Compound	Symmetry	Case	Method	Result	observed
MgSr3Ge2O8	No. 15	(010) surface plane	r2SCAN	surface energy γ 1.09 J m⁻²	-
La4Ba3O9	No. 146	substitutional Pb on the O site (Pb_{O})	the study of a defect (r²SCAN, along one configuration coordinate)	FWHM of the defect emission band at 300 K 0.62 eV; HR factor of the defect 47.6	-
ScRbS2	No. 166	-	r2SCAN	elongation of the equilibrium morphology 1.18; flatness of the Wulff polyhedron 1; percentage of total facet area from the dominant form in the equilibrium morphology 95 %; area-weighted mean surface energy from the Wulff construction 0.34 J m⁻²; formation energy of a 5 nm nanoparticle -1.918 eV atom⁻¹; equilibrium crystal shape (ECS) sphericity Ψ 0.81	-
ZnAl2Se4	I-4	-	the study of doping limits (r²SCAN+rVV10, against HSE06's band edges)	n-type doping limit below the conduction band minimum 0.49 eV; p-type pinning level E_pin − E_VBM 0.86 eV	-
ZrSn4O10	P-1	-	HSE06	magnetic moment per atom 0.00 μB/atom	-
SiF4	No. 217	(110) surface plane	r²SCAN+rVV10	ionization potential 11.01 eV	-
ordered Cd0.75Zn0.25Se	No. 215	-	r2SCAN	splitting between the lowest and next conduction bands at the conduction band minimum 2.33 eV; closest approach in energy of the top valence band to the next lower band around the VBM 0.00 eV; effective hole mass m_h* along the direction of smallest mass 0.82 m_0; hole effective mass in the heaviest direction 0.82 m_0; energy separation between the VBM and the opposite-spin valence band edge 0.00 eV; energy separation between the highest and second-highest valence bands at the VBM k-point 0.00 eV	-
α-CaF2	-	-	HSE06	calculated VBM–CBM gap 9.35 eV	band gap 12.0 eV (fluorite)
CaLi2SiO4	No. 31	-	r²SCAN+rVV10	volume per atom 10.6 Å³ per atom	CaLi2SiO4 (I-42m): volume 10.33 Å³/atom (diffraction)
WBa3O6	No. 225	-	r²SCAN+rVV10	heat of formation -2.89 eV atom⁻¹	-
BiAg3Se3	No. 161	-	HSE06	calculated E_g (direct) 1.65 eV; calculated fundamental gap including spin–orbit effects 0.70 eV	-
zuktamrurite (FeP2)	-	-	r2SCAN	volume per atom 12.6 Å³ per atom	-